## BaMg2Si2 (space group I4/mmm), (112) surface
r²SCAN results
surface energy σ: 0.83 J m-2

## AlAc$_4$Te$_3$ (space group Pm-3m)
r2SCAN+rVV10 results
volume: 37.3 A^3/atom

## body-centered cubic gold, spin polarisation off
r²SCAN results
volume: 17.6 A^3/atom
experimental value: Au (Fm-3m): volume = 16.88 Å³/atom (293 K, diffraction)

## ScSbTe (space group Cmcm)
PBE results
net spin moment: 0.00 Bohr magnetons per atom

## SrBiO2Cl (space group Cmcm)
HSE06 results
computed minimum direct band gap: 4.65 eV
experimental value: band gap = 3.5 eV (powder)

## KAu$_3$Sn$_3$(001) surface (space group Pmmn)
r²SCAN results
surface energy σ: 0.44 J m-2

## Cs$_2$Sn$_2$O$_3$ (space group I2$_1$3)
r²SCAN results
crystal density: 5.00 g/cm³
E$_{hull}$ (compound itself excluded from the hull): 10 meV/atom
cohesive energy: 3.91 eV/atom
experimental value: Cs2Sn2O3 (orthorhombic, Pnma): density = 4.84 g/cm³

## indium antimonate (InSbO$_4$) (space group P-42$_1$m)
HSE06 results
computed minimum direct band gap: 2.26 eV

## Ge:Ga ([Ga] = 10^19.8 cm⁻³) grown at 900 °C
r2SCAN results
remark: an upper limit
log10 of the compensating charge density in e/cm³: 12

## SnS2 (space group P42/nmc)
HSE06+D3 results
ΔE$_f$: -0.41 eV/atom
experimental value: SnS2 (P-3m1): formation enthalpy = -36.7 kcal/mol (298 K)

## UGeTe (space group P2$_1$/m)
r²SCAN results
volume: 26.2 A^3/atom
experimental value: UGeTe (I4/mmm): volume = 24.73 Å³/atom (diffraction)

## TmTe3 (space group Cmcm)
rev-vdW-DF2 results
ΔE$_f$: -0.88 eV/atom